Within WC, TiCo [#221] (-3.6% uniaxial deformation along [111]) is found to have a cell volume per atom of 12.6 Å³/atom.
Within hybrid DFT (HSE06), ordered Mg0.5Cd0.5S [#123] (under 6 GPa pressure) is found to have a cell volume per atom of 17.9 Å³/atom.
Within PET-MAD-S 1.6 (machine-learned potential), Cd2MoWO8 [I-4] is found to have a cell volume per atom of 12.4 Å³/atom.
Within rVV10, C6N4 [#14] is found to have a cell volume per atom of 14.9 Å³/atom.
Within DFT-LDA, Rh2CoGe [#139] is found to have a cell volume per atom of 12.5 Å³/atom.
Within DFT (PBEsol), La2CuO4 [Cmce] (-1.5% biaxial strain in the (001) plane) is found to have a cell volume per atom of 13.2 Å³/atom. When unstrained La2CuO4 (Cmce) is measured, the volume is 13.63 Å³/atom (diffraction).
Within MACE-MPA-0 (machine-learned potential), Ba3SrRh2O8 [#164] is found to have a cell volume per atom of 18.2 Å³/atom.
In3Te [#44] was studied in DFT-LDA, where its cell volume per atom equals 27.5 Å³/atom.
Within MS1, Ba2Pt4Sn3Bi [#115] is found to have a cell volume per atom of 24.4 Å³/atom.
BaAu [Pm-3m] was studied in BEEF-vdW, where its cell volume per atom equals 33.4 Å³/atom. When BaAu (Pnma) is measured, the volume is 32.83 Å³/atom (diffraction).
Pt4Cu3Al [#139] (under biaxial strain of -2% in the (001) plane) was studied in DFT (r2SCAN), where its cell volume per atom equals 13.5 Å³/atom.
ZrNi4Sb [F-43m] was studied in PET-OMat-S (machine-learned potential), where its cell volume per atom equals 13.9 Å³/atom.
MnSn6 [#63] was studied in SevenNet-l3i5 (machine-learned potential), where its cell volume per atom equals 25.5 Å³/atom.
Within DFT (r2SCAN), PbCdSn4S6 [#10] (under 8 GPa pressure) is found to have a cell volume per atom of 21.8 Å³/atom.
Within PET-OMat-S (machine-learned potential), PtCuPTe2 [Cmc21] (-2% biaxial strain in the (100) plane) is found to have a cell volume per atom of 21.6 Å³/atom.
Within WC, Mn3Ge [#221] is found to have a cell volume per atom of 11.8 Å³/atom.
Fe6AlGe [P4/mmm] was studied in hybrid DFT (HSE06), where its cell volume per atom equals 12.8 Å³/atom.
Within SCAN+rVV10, Pb2BiTaO6 [#25] is found to have a cell volume per atom of 16.5 Å³/atom.
Within DFT (r2SCAN), LaMnSiN [#129] (FM ordering) (remark: doubtful) is found to have a cell volume per atom of 15.9 Å³/atom.
Within TM, B11 TiAu [P4/nmm] (-1.5% biaxial strain in the (110) plane) is found to have a cell volume per atom of 16.3 Å³/atom. When unstrained TiAu (Pm-3m) is measured, the volume is 17.23 Å³/atom (diffraction).
Within DFT (r2SCAN), RbK2Cu3P2 [#166] is found to have a cell volume per atom of 23.7 Å³/atom.
Within SevenNet-l3i5 (machine-learned potential), MnFe6Ge6 [P6/mmm] (+1% uniaxial strain along [11-20]) is found to have a cell volume per atom of 13.6 Å³/atom.
Within rigid-ion Morse (force field), Ba2Sc2O5 [#55] is found to have a cell volume per atom of 15.8 Å³/atom.
β-HgS [#216] (under biaxial strain of +1.5% in the (001) plane) was studied in MS2, where its cell volume per atom equals 26.4 Å³/atom. In the lab, unstrained HgS (F-43m) shows a volume of 25.05 Å³/atom (diffraction).
Zr2TiVS8 [#164] (under 2 GPa pressure) was studied in r2SCAN+D3(BJ), where its cell volume per atom equals 19.5 Å³/atom.
Within DFT (r2SCAN), rutile VO2 [P42/mnm] (-1.5% uniaxial strain along [110]) is found to have a cell volume per atom of 9.7 Å³/atom. In the lab, unstrained VO2 (P42/mnm) shows a volume of 9.77 Å³/atom (diffraction).
Within DFT (PBEsol), Co10Au2In3Bi [Pmmm] is found to have a cell volume per atom of 13.6 Å³/atom.
CoAu5In2Bi2 [#156] (under 2 GPa pressure) was studied in BEEF-vdW, where its cell volume per atom equals 22.7 Å³/atom.
Co4NiPt4Cu [#8] (under 4.5 GPa pressure) was studied in EAM (force field), where its cell volume per atom equals 12.1 Å³/atom.
Within TM, InBi [P-6m2] (remark: doubtful: it relaxed to a cell whose proportions differ from the given one's by over 8%) is found to have a cell volume per atom of 27.8 Å³/atom. When InBi (P4/nmm) is measured, the volume is 29.88 Å³/atom (diffraction).
Pb2ZrTiO6 [#123] was studied in DFT (PBEsol), where its cell volume per atom equals 13.2 Å³/atom.
CsKZn2As2 [#164] was studied in PBEsol+D3, where its cell volume per atom equals 27.4 Å³/atom.